## TaHfInC (P-3m1)
MACE-MPA-0 (machine-learned potential) results
volume: 16.8 Å³ per atom

## InAl3Sb4 (P-43m), at 3 GPa
PET-OMat-S (machine-learned potential) results
volume: 29.9 Å³ per atom

## Lu2O3 (R-3)
PET-OMAD-S+D3(BJ) (machine-learned potential) results
volume: 14.1 Å³ per atom
experiment: Lu2O3 (I213): volume = 14.02 Å³/atom (diffraction)

## RbNaSe (P4/nmm)
DFT-PBEsol results
volume: 30.3 Å³ per atom